Simulation summary

Mn3V2O8 (Cmce)
functional: PBEsol+DMFT at 600 K, paramagnetic
largest DMFT instantaneous on-site magnetic moment (z component): 4.81 μB
largest long-lived local moment of the paramagnet along a single axis from dynamical mean-field theory: 4.79 μB
calculated energy gap of the paramagnetic state from dynamical mean-field theory: 2.78 eV

Nb<sub>3</sub>Ba<sub>4</sub>O<sub>10</sub> (No. 139)
functional: r2SCAN
rigidity modulus: 74 GPa
Young's modulus (Y): 190 GPa

ruthenium diselenide (No. 205)
functional: r2SCAN
volume: 17.7 A^3/atom
lab value: volume 17.41 Å³/atom (diffraction)

hexagonal tantalum disilicide
functional: r2SCAN
enthalpy of formation: -0.46 eV/atom
lab value: formation enthalpy -119.2 kJ/mol (hexagonal)

rhodonite (manganese metasilicate)
functional: r2SCAN+U
remark: the magnetic order is undecided
maximum magnetic moment on an individual atom: 4.26 μB
magnetisation μ<sub>0M</sub>: 0.20 T
ferromagnetic stabilization energy relative to the lowest competing magnetic order: -6 meV per magnetic atom

Hf<sub>3</sub>Si<sub>2</sub> (No. 127), spin-paired calculation
functional: r2SCAN
calculated band gap E<sub>g</sub>: 0.00 eV

RuWTa<sub>2</sub> (No. 225), element: Ru
functional: r2SCAN, calibrated
⁹⁹Ru Mössbauer IS: 0.00 mm/s

FeMn<sub>3</sub>S<sub>6</sub> (No. 148)
functional: r2SCAN
calculated density: 3.88 g/cc
energy relative to competing phases: 53 meV/atom
cohesive energy per atom: 4.00 eV/atom
N(E<sub>F</sub>): 0.31 per eV per atom